First-principles data

Se1 Sn1 Te1 Zn1 [P3m1, trigonal], at the lattice parameters of CdSnSeTe by HSEsol → computed energy gap 0.21 eV
V2Mo2SeTe7 [P3m1], on the lattice of W2Mo2SeTe7 by DFT (LDA) → density of electronic states g(E) within roughly 0.4 eV on either side of the Fermi level 0.493 states/eV per atom, spin polarization near EF -4.77 %, maximum site-projected spin moment 0.676 μ_B
GaAl3P2Sb2 [Amm2] by HISS → computed energy gap 1.42 eV
Mg1 Mn1 Si1 [P4/nmm, tetragonal], +2.4% uniaxial deformation along [001] by MVS → net magnetic moment μ 0.91 Bohr magnetons per atom
Co3 Fe3 Mn2 [Fmmm, orthorhombic] by SevenNet-l3i5 (machine-learned potential) → Hill shear modulus 85.00 GPa, polycrystalline Young's modulus (Hill) 214.5 GPa, polycrystalline Poisson's ratio ν (Hill average) 0.262, isotropic aggregate VP 5.521 km s⁻¹, polycrystalline shear wave velocity 3.138 km s⁻¹, elastic Debye temperature θD 468.1 K
Co1 Ta1 [Pm-3m, cubic] by DFT (LDA) (remark: not the ground state; doubtful) → mean atomic volume 13.4 Å^3/atom
MoW2C [Cmcm] by PET-OMat-S (machine-learned potential) → E_f 0.14 eV/atom
2H delafossite AgAlO2, -1.2% isotropic strain within the (11-20) plane by HSE06+BSE → exciton binding energy (lowest direct state) 0.376 eV, energy of the first bright exciton 3.882 eV, energy at which optical absorption first reaches 10 per micrometre 3.672 eV, optical reflectivity at a wavelength of 589 nm 17.64 %, index of refraction at 589 nm 2.448
C4 Ta1 Ti1 W2 [P2/m, monoclinic] by PET-OMat-S (machine-learned potential) → lowest optical-branch frequency at the BZ center (negative for an imaginary mode) -138.8 cm^-1
In4 S1 Se1 Te2 [R3m, rhombohedral] by r2SCAN+D3(BJ) → mean atomic volume 31.7 Å^3/atom
F6 Fe1 Ga1 Rb1 [P312, trigonal] by hybrid DFT (HSE06) → mean atomic volume 17.0 Å^3/atom
B4 In1 N1 P4 [R3m, rhombohedral] by DFT (r2SCAN) → mean atomic volume 12.9 Å^3/atom
Al2 Co3 Pt3 [Pmmm, orthorhombic] by PET-OMat-S (machine-learned potential) → lowest optical-branch frequency at the BZ center (negative for an imaginary mode) 63.95 cm^-1
Bi1 Ir1 Se1 [P213, cubic], +1.6% uniaxial deformation along [111] by DFT (r2SCAN) → mean atomic volume 21.5 Å^3/atom
O3 P2 [P21/m, monoclinic] by r2SCAN+D3(BJ) → electron band mass 2.05 m₀
alpha-CV2, under an applied pressure of 10 GPa by GFN1-xTB (tight binding) → mean atomic volume 10.4 Å^3/atom [expt.: CV2 (Pbcn) at ambient pressure: volume 10.99 Å³/atom (diffraction)]
As2 K1 Mg4 P1 [P4/mmm, tetragonal], under an applied pressure of 4 GPa by hybrid DFT (HSE06) → dilatation ΔV/V -10.38 %
K2 O7 Pb1 Ta2 [I4/mmm, tetragonal] by DFT (r2SCAN) → mean atomic volume 14.5 Å^3/atom
Al1 As3 Ga4 P2 [Imm2, orthorhombic], -1.2% isotropic strain within the (010) plane by DFT-PBEsol → computed energy gap 1.03 eV
Ga3 Np1 [P4/mmm, tetragonal], +2.25% uniaxial deformation along [110] by HSEsol (remark: not the ground state) → net magnetic moment μ 0.00 Bohr magnetons per atom
Cd1 N1 Rh1 Sr2 [P4/mmm, tetragonal], uniaxially strained by +2% along [001], zero transverse strain by DFT (r2SCAN) → nearest-neighbor distance averaged over all atoms 2.546 Å, shortest Rh nearest-neighbour distance 1.951 Å, distance from Rh to its farthest first-shell neighbor 1.951 Å
CdI2-type SiS2 by M05 → computed energy gap 2.91 eV
LaTa3O9 [Pnma] by DFT (r2SCAN) → lowest optical-branch frequency at the BZ center (negative for an imaginary mode) 14.78 cm^-1, mean clamped-ion dielectric constant 5.156, zero-frequency electronic refractive index (directional average) 2.271
Hf2FeNi9 [P4/mmm] by HISS → net magnetic moment μ 0.50 Bohr magnetons per atom